First-principles data

## cubic Tb$_{3}$BiO$_{6}$ (Ia-3, No. 206)
hybrid DFT (HSE06) results
cell volume per atom: 16 Å3/atom

## monoclinic Ag$_{2}$CO$_{3}$
DFT (r2SCAN) results
cell volume per atom: 13 Å3/atom
experiment: volume 12.57 Å³/atom (diffraction)

## triclinic Ti$_{2}$Sb$_{3}$S$_{4}$ (P-1, No. 2)
r2SCAN+D3 results
cell volume per atom: 24 Å3/atom

## tetragonal CrPt$_{5}$Si (P4/mmm, No. 123)
DFT (r2SCAN) results
cell volume per atom: 15 Å3/atom

## orthorhombic VNiB$_{3}$ (Cmcm, No. 63)
DFT (r2SCAN) results
cell volume per atom: 8 Å3/atom

## CsGaH3 (P-3m1)
DFT (r2SCAN) results
cell volume per atom: 22 Å3/atom

## orthorhombic BaCaZn (Cmcm, No. 63)
DFT (r2SCAN) results
cell volume per atom: 39 Å3/atom

## tetragonal CaLaSbO (P4/nmm, No. 129)
r2SCAN+rVV10 results
cell volume per atom: 24 Å3/atom